SnO2 [P4_2/nmc, #137], neutral Sn interstitial, 24-atom cell, Sn-rich; PW91 (remark: doubtful: it includes the strain energy of another functional's geometry); defect formation energy: 7.5 eV
Ba2SrTi3O9 [P4mm, #99], neutral Ti-site vacancy (site 1 of 3), 30-atom cell, from the pure elements; SevenNet-0 (machine-learned potential); defect formation energy: 14.0 eV
Y3AlN4 [P-43m, #215], neutral N-site vacancy, 32-atom cell, from the pure elements; PBEsol; defect formation energy: 3.0 eV
YScGaN3 [P3m1, #156], neutral Y-on-Ga antisite defect, 24-atom cell, from the pure elements; WC (remark: doubtful: it includes the strain energy of another functional's geometry); defect formation energy: -2.4 eV
Ba2PbTiO6 [Cm], neutral O interstitial, 30-atom cell, from the pure elements; RPBE (remark: doubtful: it includes the strain energy of another functional's geometry); defect formation energy: 1.5 eV
inverse perovskite Sc3AlN, neutral N-site vacancy, 40-atom cell, from the pure elements; PBEsol; defect formation energy: 5.1 eV
δ-TiH2 [Fm-3m], neutral N interstitial, 48-atom cell, H-rich; PET-OMat-S (machine-learned potential); defect formation energy: -0.4 eV
ordered TiTa0.5Nb0.5Al6 [Pmmm, #47], neutral Al-site vacancy (site 6 of 6), 32-atom cell, from the pure elements; WC (remark: doubtful: it includes the strain energy of another functional's geometry); defect formation energy: 2.8 eV
O3-NaCoO2 [R-3m, #166], neutral Co-site vacancy, 28-atom cell, from the pure elements; PBEsol; defect formation energy: 2.7 eV
MnNiF4 [Cmmm, #65], neutral F-site vacancy (next to 1 Mn and 2 Ni), 24-atom cell, from the pure elements; PBEsol (remark: not the ground state); defect formation energy: 4.0 eV
Fe6PtNi [Fm-3m, #225], neutral Pt-site vacancy, 32-atom cell, from the pure elements; PET-OMat-S (machine-learned potential); defect formation energy: 2.5 eV
Si2GeN4 [P1, #1], neutral N-site vacancy (site 6 of 16), 28-atom cell, from the pure elements; PET-OMat-S (machine-learned potential); defect formation energy: 5.0 eV
CsSb2S4 [P-1, #2], neutral Sb-site vacancy (site 2 of 2), 28-atom cell, from the pure elements; PBE; defect formation energy: 2.6 eV
NbTi3O8 [Cmmm], neutral Ti vacancy (site 2 of 2), 24-atom cell, from the pure elements; PBEsol; defect formation energy: 9.4 eV
SnGe10Si [Pm], neutral Ge vacancy (site 7 of 10), 24-atom cell, from the pure elements; LDA; defect formation energy: 1.9 eV
hexagonal TiB2, neutral Ti-site vacancy, 24-atom cell, B-rich; r²SCAN; defect formation energy: 2.2 eV
C15b Laves phase MgCu4Sn, neutral Sn-site vacancy, 24-atom cell, from the pure elements; PBEsol; defect formation energy: 2.2 eV
Ge5SiN8 [I-4], neutral Cu interstitial, 28-atom cell, from the pure elements; PBEsol; defect formation energy: 5.7 eV
Sr2SnS4 [Ama2, #40], neutral Sr-site vacancy (8-fold site), 28-atom cell, from the pure elements; PBEsol; defect formation energy: 7.3 eV
ordered CdSe0.5Te0.5 [P-4m2, #115], neutral Se-site vacancy, 32-atom cell, from the pure elements; LDA (remark: doubtful: it includes the strain energy of another functional's geometry); defect formation energy: 2.9 eV
GeBiSbS4 [R3m, #160], neutral Cu in an interstitial position, 28-atom cell, from the pure elements; LDA (remark: doubtful: it includes the strain energy of another functional's geometry); defect formation energy: -0.1 eV
WSe2 [P6_3/mmc, #194], neutral Li in an interstitial position, under -4.5% of biaxial strain in the (0001) plane, 24-atom cell, Se-rich; optB88-vdW (remark: doubtful: it includes the strain energy of another functional's geometry); defect formation energy: 0.5 eV
Ga2O3 [P-1], neutral H interstitial, 30-atom cell, Ga-rich; PW91 (remark: doubtful: it includes the strain energy of another functional's geometry); defect formation energy: 1.1 eV
ordered ZrSnS3.5Se0.5 [Cm, #8], neutral S-site vacancy (site 3 of 5), 24-atom cell, from the pure elements; r²SCAN; defect formation energy: 1.5 eV
SiGe [P1], neutral Ge interstitial, 32-atom cell, Si-rich; PBE (remark: doubtful: it includes the strain energy of another functional's geometry); defect formation energy: 3.8 eV
InAlPAs [Pmm2], neutral As-on-P antisite, 32-atom cell, from the pure elements; PBE; defect formation energy: 0.1 eV
GaAlNAs [R3m, #160], neutral Al-site vacancy, 28-atom cell, from the pure elements; PBE; defect formation energy: 0.4 eV
Mo [Im-3m], neutral Mo vacancy, 32-atom cell, from the pure elements; MACE-MPA-0 (machine-learned potential); defect formation energy: 3.0 eV [lab value: Mo (Im-3m): vacancy formation energy = 3 eV (by positron annihilation)]
Ti2ZnSn [Pmmm], neutral Ti vacancy, 32-atom cell, from the pure elements; r²SCAN (remark: doubtful: it includes the strain energy of another functional's geometry); defect formation energy: 1.4 eV
W3MoSe4Te4 [P3m1], neutral Se vacancy (site 4 of 4), 36-atom cell, from the pure elements; PET-OMAD-S (machine-learned potential) (remark: doubtful: it includes the strain energy of another functional's geometry); defect formation energy: 3.6 eV
rock-salt ZrN [Fm-3m], neutral N interstitial, 32-atom cell, N-rich; r²SCAN; defect formation energy: 2.6 eV
ordered Ge0.4Si0.6 [Cm, #8], neutral Si-site vacancy (site 3 of 6), 30-atom cell, Si-rich; PET-OMat-S (machine-learned potential); defect formation energy: 3.3 eV